First-principles data

Compound & Space group & experimental value & Method & Result \\
\hline
In$_2$S$_3$ (indium sulphide) & #12 & In2S3 (R-3c): volume 21.83 Å³/atom (diffraction) & PET-OMAD-S (machine-learned potential) & volume per atom 23 Å3/atom \\
NbZr$_2$CN$_2$ & #44 & - & TM & E$_f$ -1.4 eV atom⁻¹ \\